Simulation summary

With DFT-r2SCAN, we obtain for NaLaPb2O6 (I-42m, tetragonal) an effective mass of electrons of 0.20 m_e. With DFT-PBEsol, we obtain for LuGaO3 (P63/mmc, hexagonal) (+1.5% shear deformation between [0001] and [11-20]) an effective mass of electrons of 0.29 m_e. Calculations on Li16Ta2P8O (R-3, rhombohedral) with DFT-PBEsol yield an effective mass of electrons of 0.54 m_e. Calculations on InGa2Al3Sb6 (P31m, trigonal) (uniaxial strain ε = -2.4% along [0001]) with DFT-PBE (remark: doubtful: the gap is so narrow that the bands may be inverted) yield an effective mass of electrons of 0.05 m_e. Calculations on GaY2BN4 (Pm) with DFT (LDA) yield an effective mass of electrons of 0.99 m_e. With DFT-r2SCAN, we obtain for delafossite CuInO2 (R-3m, rhombohedral) an effective mass of electrons of 0.50 m_e. With DFT-r2SCAN, we obtain for Pb2HfTiO6 (Fm-3m, cubic) (uniaxial strain ε = +2.4% along [110]) (remark: doubtful) an effective mass of electrons of 0.87 m_e. With PBE+D3(BJ), we obtain for In5GaSe5S (P3m1) (remark: doubtful: the gap is so narrow that the bands may be inverted) an effective mass of electrons of 0.07 m_e. Calculations on ordered Mg0.25Zn0.75O (Cc, monoclinic) (biaxially strained by -3% in the (001) plane, cell otherwise fixed) with DFT-r2SCAN yield an effective mass of electrons of 0.26 m_e. With DFT-r2SCAN, we obtain for In2GaAlO6 (Cm, monoclinic) (uniaxial strain ε = -3% along [010]) an effective mass of electrons of 0.25 m_e. Calculations on ordered SrI0.25Cl1.75 (Pm, monoclinic) with vdW-DF-cx yield an effective mass of electrons of 0.61 m_e. With DFT-PBE, we obtain for monoclinic Na2CO3 (+1.5% (001) biaxial strain) an effective mass of electrons of 0.61 m_e. With DFT-r2SCAN, we obtain for CdHgZnTe3 (Imm2, orthorhombic) an effective mass of electrons of 0.06 m_e. Calculations on KPb2O6I (Fm-3m, cubic) with optB88-vdW yield an effective mass of electrons of 0.40 m_e. With DFT-PBEsol, we obtain for Mg4GeSiO8 (P3m1, trigonal) (biaxially strained by +2.25% in the (10-10) plane, cell otherwise fixed) an effective mass of electrons of 0.39 m_e. Calculations on Ga3Al3P2As4 (P3m1) (+1.12% shear strain between [1-100] and [0001]) with DFT-PBEsol (remark: doubtful) yield an effective mass of electrons of 0.10 m_e. With DFT-PBE, we obtain for TiO2-II (Pbcn) (remark: doubtful) an effective mass of electrons of 2.11 m_e. In the lab, TiO2 (anatase, I41/amd) shows an electron mass of 1 m_e (single crystal). Calculations on Ga3PAs2 (Cc, monoclinic) (+2.25% (010) biaxial strain) with DFT (LDA) yield an effective mass of electrons of 0.04 m_e. Calculations on Al4GeSiS10 (Pmn21, orthorhombic) (biaxially strained by +1.6% in the (001) plane, cell otherwise fixed) with DFT-PBE yield an effective mass of electrons of 0.30 m_e. With DFT-r2SCAN, we obtain for SrCaTi2O6 (P4/mmm, tetragonal) (lattice parameters set to BaCaTi2O6 values) an effective mass of electrons of 0.62 m_e. With DFT (LDA), we obtain for Ge4S2SeTe (Pm) (+1% biaxial strain in the (001) plane) an effective mass of electrons of 0.23 m_e. With DFT (LDA), we obtain for CdMg3S3Te (P3m1, trigonal) (-1% (0001) biaxial strain) an effective mass of electrons of 0.18 m_e. With DFT-PBEsol, we obtain for GaAl3As3Sb (Pmm2, orthorhombic) an effective mass of electrons of 0.11 m_e. Calculations on SnZnO2 (R-3m, rhombohedral) with rev-vdW-DF2 yield an effective mass of electrons of 0.15 m_e. Calculations on Ge2ZrTiO6 (I4mm, tetragonal) with mBJ yield an effective mass of electrons of 0.44 m_e. With DFT-PBEsol, we obtain for SnSiO3 (R-3, rhombohedral) an effective mass of electrons of 0.85 m_e. With rev-vdW-DF2, we obtain for GeBi4Te7 (P-3m1) (+1% biaxial strain in the (0001) plane) an effective mass of electrons of 0.11 m_e. Measurements on GeBi4Te7 (P-3m1) find an electron mass of 0.27 m_e (298 K, conductivity mass, strongly degenerate n-type, plasma-edge reflectivity). With optB86b-vdW, we obtain for HfSnO4 (I41/a, tetragonal) (under an applied pressure of 12 GPa) an effective mass of electrons of 0.41 m_e. Calculations on β-PbF2 (under an applied pressure of 2.5 GPa) with PBE+D3(BJ) yield an effective mass of electrons of 0.69 m_e. With DFT-r2SCAN, we obtain for Sb2O5 (P21/c, monoclinic) (remark: doubtful) an effective mass of electrons of 0.25 m_e. With DFT (LDA), we obtain for corundum-type Ga2O3 (uniaxial strain ε = +2% along [0001]) an effective mass of electrons of 0.23 m_e. Measurements on Ga2O3 (alpha (corundum, rhombohedral), R-3c) find an electron mass of 0.316 m_e (film, along c, infrared ellipsometry). Calculations on SnGeSi4N8 (R3m, rhombohedral) with GFN1-xTB (tight binding) yield an effective mass of electrons of 0.48 m_e.